DFT results

ordered Hf₀.₅Zr₀.₅Ta₀.₅Nb₀.₅Sn in Aem2 by PET-OMAD-S (machine-learned potential) => formation energy from the elements -0.4 eV/atom
Cd2Hg2SSe2Te in Amm2 by Stillinger-Weber (force field) => bulk modulus K 52 GPa
CaNaAuGeS4 in C2, -4.5% biaxial strain in the (010) plane by DFT (r2SCAN) => hole conductivity effective mass (directional harmonic mean) 0.808 m_0, mean biaxial stress (tension positive) -3.930 GPa
NiFe₂Mn in P4/mmm, ε_biax = +0.8% in the (001) plane by PBEsol+DMFT => long-time d-shell moment in the paramagnet (maximum over sites) 1.131 μ_B, maximum equal-time d-shell moment 2.190 μ_B, quasiparticle mass enhancement factor m*/mb 2.367
LaPS in Pnma, +3% uniaxial strain along [100] by hybrid DFT (HSE06) => unit-cell parameter a 5.870 Å, b 5.573 Å, cell length c 17.12 Å, density 4.788 g/cc, mean NN distance 2.654 Å, shortest S–X distance (X in the first shell) 2.868 Å
manganese aluminum boride MAB phase in Cmmm, ε_biax = +2.4% in the (100) plane by LDA (VWN) => near-Fermi-level density of states (DOS, window half-width ≈ 0.2 eV) 0.602 states/eV per atom, spin polarization near the Fermi level 32.56 %, largest local spin magnetic moment μ_spin 0.449 μ_B; vs experiment: unstrained Mn2AlB2 (Cmmm): ordered moment 0.71 μB (for Mn, at 1.6 K, by neutron diffraction)
Al4NP2Sb in Pmm2 by DFT-PBEsol => formation energy from the elements -0.4 eV/atom
CN₆O in Pnma, ε_biax = +1.5% in the (001) plane by r²SCAN+D3(BJ) => calculated bandgap energy 3.9 eV
1T-PtS2 in P-3m1 by GW (G₀W₀@HSE06) => calculated bandgap energy 1.5 eV; vs experiment: band gap 0.95 eV (layer-type structure)
C₂₀H₁₈F₂N₂O₄ in P1̄, under 1 GPa by HSE06+D3(BJ) (remark: doubtful: the cell isn't fully relaxed) => wavenumber of the lowest-lying optical phonon at the Brillouin zone centre (negative if imaginary) 48.21 1/cm
Bi₂AsSeCl in I4̄m2, under 2 GPa by WC => near-Fermi-level density of states (DOS, window half-width ≈ 0.2 eV) 0.109 states/eV per atom
Al₂OsB₂ in P4/mbm by DFT-PBEsol => wavenumber of the lowest-lying optical phonon at the Brillouin zone centre (negative if imaginary) 112.3 1/cm